Compound; Symmetry; Functional; Lattice parameter a [Å]; c-axis length [Å]; observed
rhombohedral K3B6O10Br; R3m; vdW-DF3-opt2; 10.123; 8.793; a = 10.125, c = 8.869 Å (296 K, diffraction)